Formula	Space group	Method	Bulk modulus [GPa]	experiment
bismuth triborate	C2	r²SCAN+rVV10	55	bulk modulus 38 GPa (high-pressure powder XRD)
LaMnSi	P4/nmm	DFT-PBEsol	59	-
Pd32IrFe31	I4/mmm	DFT (r2SCAN)	177	-
FeBiCa2S5	Pnma	r²SCAN+rVV10	44	-
GaGeO2	R-3m	DFT (r2SCAN)	151	-
Lu2Ba2O5	Ima2	DFT (r2SCAN)	98	-
Ru4Nb3Mg	I4/mmm	DFT (r2SCAN)	228	-
Sn3Ti5	P63/mcm	DFT (LDA)	124	-
HgAg2GeS4	Pna21	DFT (r2SCAN)	57	-
tetragonal diplatinum silicide	-	r²SCAN+rVV10	236	-
BiY3O	Pm-3m	r²SCAN+rVV10	85	-
HfZr3O8	P-1	DFT (r2SCAN)	193	-